Calculations on Ti3Cu4 in I4/mmm (uniaxial strain ε = -1.6% along [001]) with r2SCAN meta-GGA yield a cell length a of 3.132 Å, a cell length c of 19.52 Å, a density of 6.899 g/cm^3, an average nearest-neighbour interatomic distance of 2.577 Å, a smallest first-neighbour distance of copper of 2.544 Å and a longest Cu–neighbour distance in the first coordination sphere of 3.132 Å. In experiments on unstrained Ti3Cu4 (Ti3Cu4 type, I4/mmm), a = 3.126 Å.
Calculations on 4H-Ag in P63/mmc (+1% uniaxial strain along [11-20]) with DFT-LDA yield an average volume per atom of 16.1 Å3/atom. In experiments on unstrained Ag (P63/mmc), the volume is 18.04 Å³/atom (diffraction).
With GW (G₀W₀@HSE06), we obtain for C6H3I2NO3 in P-1 a computed band-gap energy of 4.68 eV.
With HSE06 hybrid DFT, we obtain for Ti5Mo4 in P-3m1 (+2.4% biaxial strain in the (10-10) plane, other dimensions held) a DOS near E_F (about ±0.2 eV) of 0.808 states/eV per atom, an elastic strain energy of 20.60 meV/atom and a mean biaxial stress (tension positive) of 8.110 GPa.
Calculations on ordered BeHg0.5Zn0.5Te0.5Se1.5 in Cm ((001) in-plane biaxial strain of -0.8%) with PET-MAD-S 1.6 (machine-learned potential) yield an average volume per atom of 22.7 Å3/atom.
Calculations on ordered FrNa0.5Li0.5Se in P-4m2 with DFT (PBEsol) yield an electron effective mass of 0.19 m0.
With DFT-LDA, we obtain for COSe in R3m an electron effective mass of 1.12 m0.
With DFT (PBEsol), we obtain for ordered Hf0.25Zr0.25Ti0.5O2 in Cm a computed band-gap energy of 2.70 eV.
With r2SCAN+D3(BJ)-ATM, we obtain for C6H4FNO2 in P-1 (at 1.5 GPa) a directional harmonic mean hole mass ⟨1/m_h*⟩⁻¹ of 3.655 m0.
Calculations on Na2Zn2AsP in P-4m2 with DFT (PBEsol) (remark: doubtful: the gap is so narrow that the bands may be inverted) yield a directional harmonic mean hole mass ⟨1/m_h*⟩⁻¹ of 0.064 m0.
Calculations on AlSb (aluminum antimonide) in Cmcm with HSE06 hybrid DFT yield an average volume per atom of 23.4 Å3/atom. When AlSb (F-43m) is measured, the volume is 28.86 Å³/atom (diffraction).
With DFT (PBEsol), we obtain for Sn6Se5S in P-62m (in the Pb6Se5S lattice) a DOS near E_F (about ±0.4 eV) of 0.185 states/eV per atom.
Calculations on Nb4W2CoAg in R-3m with MACE-MPA-0 (machine-learned potential) yield an E_f of 0.18 eV atom⁻¹.
With HSE12, we obtain for PdCu2Al3 in P4/mmm ((001) in-plane biaxial strain of +0.8%) a computed band-gap energy of 0.00 eV.
With HSE06 hybrid DFT, we obtain for HfSi5N8 in I-4 ((001) in-plane biaxial strain of +2%) a (001) out-of-plane strain of -2.694 %.
With SevenNet-0 (machine-learned potential), we obtain for Fe7Ni9 in I4/mmm (remark: not the ground state; doubtful: it relaxed to a cell whose proportions differ from the given one's by over 8%) an E_f of -0.05 eV atom⁻¹.
With HISS, we obtain for RuF2Br2 in Cmmm (remark: not the ground state) a computed band-gap energy of 2.49 eV.
Calculations on Al3B2N3As2 in R3m with PET-MAD-S 1.6 (machine-learned potential) yield an E_f of -0.50 eV atom⁻¹.
With rVV10, we obtain for rock-salt tin(II) telluride (uniaxial strain ε = -2.4% along [001]) an average volume per atom of 32.9 Å3/atom. Experimentally, unstrained SnTe (Fm-3m) has a volume of 31.11 Å³/atom (diffraction).
With MACE-MPA-0 (machine-learned potential), we obtain for Fe2PtMn2Ni2 in C2/m an average volume per atom of 12.5 Å3/atom.
Calculations on RaAgSF in P4/nmm with HSEsol yield a computed smallest direct gap of 2.143 eV and a directional harmonic mean hole mass ⟨1/m_h*⟩⁻¹ of 0.765 m0.
Calculations on U2Pt2In in P4/mbm with HSE06 hybrid DFT (remark: not the ground state; doubtful: it includes the strain energy of another functional's geometry) yield an E_f of -1.05 eV atom⁻¹.
With HSE06 hybrid DFT, we obtain for RbPbGeO3F in P-6m2 a density of 5.011 g/cm^3, an average nearest-neighbour interatomic distance of 2.057 Å, a cell length a of 5.907 Å, a cell length c of 4.741 Å and a mean distance d_avg of the 6 nearest atoms from the Rb site of 2.934 Å.
With PBEsol+DMFT, we obtain for Ta6PdPt in Pm-3 (uniaxial strain ε = +0.8% along [111]) a largest paramagnetic-state d-shell local moment at long times of 0.011 Bohr magnetons, a max. d-shell μ_inst of 0.888 Bohr magnetons and a quasiparticle mass enhancement factor m*/m_b of 1.004.